Computed values

* Sn5Si3 (space group P1), -2.4% biaxial strain in the (001) plane, other dimensions held: DFT (PBEsol) electronic density of states near the Fermi level (within about 0.2 eV) 0.268 states/eV per atom, E(ε) − E(0) 11.69 meV per atom, average in-plane stress (σxx + σyy)/2 (tensile > 0) -3.230 GPa
* orthorhombic tridymite (SiO₂) (space group No. 20), (001) plane strained biaxially by -2%: non-SCC DFTB (tight binding) average volume per atom 13.4 Å^3/atom [observed: unstrained SiO2 (C2221): volume = 15.08 Å³/atom (diffraction)]
* ordered Ga₁.₅In₀.₅O₃ (space group No. 146): DFT (PBE) CBM effective mass 0.19 m_0
* InNa₇O₄ (space group No. 65): DFT (PBE) E_form -1.01 eV atom⁻¹